Simulation summary

When double perovskite LiLa2TaO6 is calculated with HSE06, the phonon thermal conductivity along a at 300 K from the BTE with HSE06 force constants is 1.90 W/(m·K), the b-axis lattice thermal conductivity at 300 K (HSE06, phonon BTE) is 1.52 W/(m·K), the c-axis lattice thermal conductivity at 300 K from the Boltzmann transport equation with HSE06 is 1.84 W/(m·K), the phonon mean-free-path at a normalised accumulated thermal conductivity of 0.5 at 300 K (Peierls–Boltzmann equation, HSE06) is 12.5 nm, the Tr(κL)/3 of the isotope-pure crystal at 300 K from the phonon Boltzmann equation with HSE06 is 1.78 W/(m·K) and the four-phonon scattering rate normalized to the total rate for heat-carrying phonons at 300 K (BTE at the HSE06 level) is 13.0 %. When MnCo2Ga4 (P4/mmm) is calculated with r²SCAN, the α_sol (flat surface) is 45 %, the visible light transmittance of a film 200 nm thick is 0.00 %, the localised surface plasmon Q factor (−ε1/ε2) for 555 nm light is 0.00 and the reflectance at 555 nm is 55 %. When Hf2Nb2C3 (C2/m) is calculated with r²SCAN, the modulus of rigidity (G) is 146 GPa and the E-modulus is 359 GPa. We ran r²SCAN on TbDy2Pd (Pnma) and found that its average volume per atom is 27.6 Å³/atom. When the (0 0 1) MnP-type palladium monogermanide surface is calculated with PBEsol, the vacuum work function is 4.54 eV. When Mg2CdTe3 (Cmc2_1) is calculated with r2SCAN with the gap of HSE06, with independent particles, the maximum principal long-wavelength index of refraction is 2.39 and the single-oscillator energy E0 is 5.3 eV. When Y4ZrN5 (I4/mmm) is calculated with isotropic Eliashberg theory in r2SCAN, the isotropic Eliashberg Tc is 0.6 K. We ran r2SCAN+rVV10 on Ca4ZrN4 (P-1) and found that its modulus of rigidity (G) is 43 GPa and its E-modulus is 113 GPa. We ran Meep, on r2SCAN+U with the gap of HSE06 on BaV3O8 (P2_1/m) and found that its wire-grid polarizer extinction ratio at 248 nm is 10.1 dB and its 248 nm transmittance as a wire-grid polarizer is 69 %. We ran HSE06 on AgZn2AlTe4 (I-4) and found that its net magnetization is 0.00 Bohr magnetons per atom. We ran PBEsol+DMFT at 600 K with a fixed double counting, paramagnetic on MnRh (Pm-3m) (double counting: fixed, kelvin: 600) and found that its DMFT spectral gap in the paramagnetic state is 0.0 eV, its largest dynamically screened local magnetic moment along a single axis in the paramagnetic phase (DMFT) is 3.80 Bohr magnetons and its largest unscreened (instantaneous) local moment along one axis within DMFT is 3.94 Bohr magnetons. When Al11O15N (P1) is calculated with r²SCAN, the compression modulus is 220 GPa. When Hf3B4 (Immm) is calculated with vdW-DF3-opt2, the ΔHf is -0.87 eV per atom. We ran r²SCAN on ScPtAl (Pnma) and found that its compression modulus is 136 GPa. When BiTeBr (Pmmn) is calculated with r2SCAN+rVV10, the compression modulus is 23 GPa. In experiments on BiTeBr (ordered layered BiTeI-type, P3m1), the bulk modulus is 22 GPa (powder, 300 K, high-pressure X-ray diffraction). When Cu3Sn (P6_3/mmc) is calculated with r²SCAN, the ΔHf is 0.03 eV per atom. In the lab, Cu3Sn (phase not stated) shows a formation enthalpy of -30.1 kJ/mol.